magnesium germanium nitride (MgGeN$_2$) (space group R3m); PET-OMat-S (machine-learned potential); volume: 12 Å³/atom
MoAl (space group P63/mmc); PBEsol; density of states within about 0.2 eV of the Fermi level: 0.655 states/eV per atom; mean Fermi velocity: 5.877 10⁵ m/s; Drude plasma energy (mean over directions): 6.550 eV; Drude plasma energy (in the basal plane): 6.431 eV; Drude plasma energy (along c): 6.781 eV; resistivity times mean free path, ρλ (mean over directions): 7.209 10⁻¹⁶ Ω m²
Sb$_2$Te$_2$SeS (space group P$\bar{1}$); optB86b-vdW; volume: 29 Å³/atom
Ti3Rh (space group Pm-3n); r2SCAN+D3(BJ)-ATM; volume: 15 Å³/atom
lithium oxide (Li$_2$O) (space group Fm$\bar{3}$m), +4.5% uniaxial strain along [001]; r2SCAN (remark: without LO-TO splitting); highest zone-center phonon frequency: 547 cm-1; vs observed: unstrained Li2O (antifluorite, Fm-3m): highest zone-centre phonon = 520 cm⁻¹ (powder, Raman spectroscopy)
Pt$_3$Rh (space group Pmmm); SCAN+rVV10; density of states within about 0.2 eV of the Fermi level: 1.645 states/eV per atom; mean Fermi velocity: 3.631 10⁵ m/s; energy relative to the Pm-3m structure: 4.19 meV/atom
SnCr$_2$ (space group I4/mmm); r2SCAN; elastic Debye temperature: 448.9 K
Cu$_3$NaSSe (space group P3m1); HSE06; elastic Debye temperature: 140.7 K
V$_2$Ti (space group I4/mmm); PET-MAD-S 1.6 (machine-learned potential); formation energy: 0.0 eV/atom
W2RhCo (space group I4/mmm); PBEsol; phonon-limited resistivity at 300 K: 8 μΩ cm
Ti4CuAgAl6 (space group C2/m); MACE-MPA-0 (machine-learned potential); lowest optical phonon at the zone centre (negative if imaginary): 95.12 cm⁻¹
BiPb$_2$K$_4$Sb$_3$ (space group Cm); HSE06; volume: 43 Å³/atom
S3 Se1 V1 W1 (space group P3m1, no. 156), +1% biaxial strain in the (0001) plane; HSE06+D3(BJ); net magnetic moment: 0.2 μB/atom
BiAlO$_4$ (space group Cmmm); PET-MAD-S 1.6+D3(BJ) (machine-learned potential); volume: 11 Å³/atom
cubic magnesium peroxide, +1.5% uniaxial strain along [001]; PBEsol; volume: 10 Å³/atom
ordered Ti$_3$Te$_{0.5}$Se$_{1.5}$ (space group Amm2); rVV10; lowest optical phonon at the zone centre (negative if imaginary): 73.13 cm⁻¹